[HSE06 hybrid DFT] Y4N3 [Pm-3m], C substituting for N, 1 in 24 (remark: doubtful): substitution energy = 2.50 eV
[PET-MAD-S 1.6 (machine-learned potential)] A15 elemental tantalum: volume = 18.4 Å³ per atom [expt.: Ta (P-421m): volume = 18.44 Å³/atom (295 K, diffraction)]
[DFT (PBEsol)] Ni4 Rh3 [I4/mmm, #139]: volume = 11.9 Å³ per atom
[r²SCAN0] NaHg2GaO4 [I-42m]: computed band gap = 2.12 eV
[SevenNet-0 (machine-learned potential)] Ca2PdPt5Al4 [Cmmm]: bulk modulus = 132 GPa
[r²SCAN+rVV10] (11-20)-oriented Ag2 Sr1 Te2 surface [P-3m1, #164], 9.3 Å thin film: electron affinity = 2.96 eV
[r²SCAN+D3(BJ)] Hf1 O8 Ti2 V1 [Cm, #8], neutral vacancy on the O sublattice (site 8 of 8), supercell size: 36 atoms, reference: pure elements (remark: doubtful: it includes the strain energy of another functional's geometry): formation energy = 3.80 eV
[HSE06 hybrid DFT] NaLiBeGeSe4 [I-4]: formation energy = -0.88 eV per atom
[HSE06 hybrid DFT] As1 I1 Sr2 [R-3m, #166]: computed band gap = 2.21 eV
[MGGAC] CeTi2O6 [P-31m]: hole mass (harmonic mean over directions) = 2.915 m_e
[PBEsol+DMFT] Ta4FeCu [P4/mcc], Al substituting for Fe, 1 in 4: largest lasting moment of a d shell in the paramagnet = 0.361 μB, largest instantaneous moment of a d shell = 1.784 μB
[HSE06 hybrid DFT] Ca4H3F5 [Pm]: formation energy = -2.73 eV per atom
[SevenNet-0 (machine-learned potential)] ordered In0.5Al0.5O [R-3m, #166], neutral vacancy on the In sublattice, supercell size: 28 atoms, reference: pure elements: formation energy = -0.06 eV
[r²SCAN+SOC] Ca1 Ge2 P2 [R-3m, #166]: density of states within about 0.4 eV of the Fermi level = 0.099 states/eV per atom
[HSE06 hybrid DFT] (10-10)-oriented Ga1 Ge2 Hf3 Ir3 surface [P-62m, #189], 5.6 Å thin film: computed band gap = 0.00 eV
[PBEsol+D3] (11-20)-oriented ordered Mg0.2Cd0.8Te surface [R3m, #160], 6.9 Å thin film: ionization potential = 5.30 eV